First-principles data

RPBE run on ordered Sn0.25Ge0.75 [#164], +1.6% biaxial strain parallel to (0001) finished: strain energy Es = 4.665 meV atom⁻¹, half-trace of the in-plane stress tensor (compression negative) = 1.714 GPa
DFT-PBE run on MgGeZnO3 [P3m1] finished: ΔEf = -1.52 eV/atom
DFT-PBE run on Co2SiWO7 [#8] finished: max. atomic spin moment ms = 2.562 μB
DFT-PBE run on ReMoS3Se [P3m1] finished: mean density of states in a window of roughly ±0.2 eV centred on EF = 0.408 states/eV per atom
DFT (r2SCAN) run on InAlAsSb [Pm], +1.5% uniaxial strain along [100] finished: volume = 29.0 A^3/atom
DFT (r2SCAN) run on TaWMo2P4 [#38], -1% biaxial strain parallel to (001) finished: lattice constant a = 3.220 Å, b-axis lattice constant = 6.373 Å, c = 11.39 Å, D_calc = 9.673 g/cc, average nearest-neighbor distance ⟨dNN⟩ = 2.452 Å, minimum distance from P to its nearest neighbors = 2.444 Å
DFT (r2SCAN) run on rock-salt ScAs [Fm-3m], +2% biaxial strain in the (001) plane finished: lowest q = 0 optical phonon frequency ν_opt (minus sign if imaginary) = 204.4 cm⁻¹
SevenNet-l3i5 (machine-learned potential) run on Cu6AlSn [#25] finished: ΔEf = -0.10 eV/atom
rVV10 run on MoSn3Se8 [#164] finished: lattice constant a = 3.817 Å, c = 24.36 Å, D_calc = 5.856 g/cc, average nearest-neighbor distance ⟨dNN⟩ = 2.728 Å
MACE-MPA-0 (machine-learned potential) run on K6AuCuO2 [#187] (remark: without LO-TO splitting) finished: highest phonon wavenumber at q = 0 (without LO–TO splitting) = 359 cm⁻¹
DFT-PBEsol run on Li2TaNbO6 [#225], under 7.5 GPa (remark: doubtful) finished: CBM effective mass = 0.38 m₀
PET-MAD-S 1.6 (machine-learned potential) run on ordered In0.4Ga0.6N [#160] (remark: without LO-TO splitting) finished: highest phonon wavenumber at q = 0 (without LO–TO splitting) = 714 cm⁻¹
DFT-PBE run on PtCu3 [#123] finished: theoretical energy band gap = 0.00 eV; vs experiment: PtCu3 (disordered fcc (A1), Fm-3m): band gap 0 eV (metallic, no gap)
RPBE run on GeHf3O8 [#143] finished: volume = 27.8 A^3/atom
DFT-PBEsol run on ordered Zn0.5Cd0.5O [#123], under 12 GPa finished: lattice constant a = 3.137 Å, c = 4.425 Å, D_calc = 8.002 g/cc, average nearest-neighbor distance ⟨dNN⟩ = 2.212 Å, minimum distance from O to its nearest neighbors = 2.212 Å, maximum distance from O to its first-shell neighbors = 2.218 Å
DFT-PBE run on Ti3V2Ge3 [#193], uniaxial strain ε = -1.6% along [0001] finished: mean density of states in a window of roughly ±0.4 eV centred on EF = 0.750 states/eV per atom, strain energy Es = 4.008 meV atom⁻¹, σ (uniaxial, tension positive) = -5.178 GPa
DFT-PBEsol run on SrCoNO2 [#123] finished: total magnetic moment per atom = 0.08 Bohr magnetons per atom
DFT (LDA) run on TiC [#194] finished: mean density of states in a window of roughly ±0.2 eV centred on EF = 0.132 states/eV per atom
DFT (r2SCAN) run on TiSiC2 [R3m] finished: theoretical smallest direct gap = 1.661 eV
DFT-PBEsol run on TaFePb2Si2 [#12] finished: Fe-site bond length averaged over the 6 nearest neighbours = 2.811 Å
DFT-PBE run on ordered Ta0.5Nb0.5N [#187], uniaxial strain ε = -2% along [0001] (remark: doubtful) finished: mean density of states in a window of roughly ±0.2 eV centred on EF = 0.081 states/eV per atom
DFT (r2SCAN) run on YSc3Al2N6 [Cm] (remark: doubtful: it includes the strain energy of another functional's geometry) finished: ΔEf = -1.76 eV/atom
PET-OMat-S (machine-learned potential) run on AgCuAl [#156] finished: volume = 15.1 A^3/atom
DFT-PBEsol run on BaZnF2Cl2 [#166] finished: volume = 23.0 A^3/atom
mBJ run on anhydrite (CaSO4) [#63], uniaxial ε_[100] = +1.6%, ε⊥ = 0 finished: CBM effective mass = 2.80 m₀
PBE+U run on Cs2KCoF5 [P4/mbm] finished: total magnetic moment per atom = 0.33 Bohr magnetons per atom
PET-MAD-S 1.6 (machine-learned potential) run on MgAg [Cmcm] (remark: without LO-TO splitting) finished: highest phonon wavenumber at q = 0 (without LO–TO splitting) = 218 cm⁻¹
DFT-PBEsol run on Ba8As4OH2 [#139] finished: bulk modulus B = 40 GPa
PBE+D3(BJ) run on 2H-SnS2, shear strain of +1.5% between the [11-20] and [0001] directions (remark: without LO-TO splitting) finished: highest phonon wavenumber at q = 0 (without LO–TO splitting) = 333 cm⁻¹; vs experiment: unstrained SnS2 (P-3m1): highest zone-centre phonon 339 cm⁻¹ (single crystal, room-temperature far-infrared reflectivity)
GW (G₀W₀@PBE) run on Ge4Se3Te [Pm], -1.2% biaxial strain in the (001) plane finished: theoretical energy band gap = 0.59 eV
DFT-PBEsol run on β-Mg3As2 [#164] finished: volume = 21.0 A^3/atom; vs experiment: Mg3As2 (Pn-3m): volume 22.70 Å³/atom (diffraction)
DFT-PBEsol run on GaBi [#129] finished: volume = 25.6 A^3/atom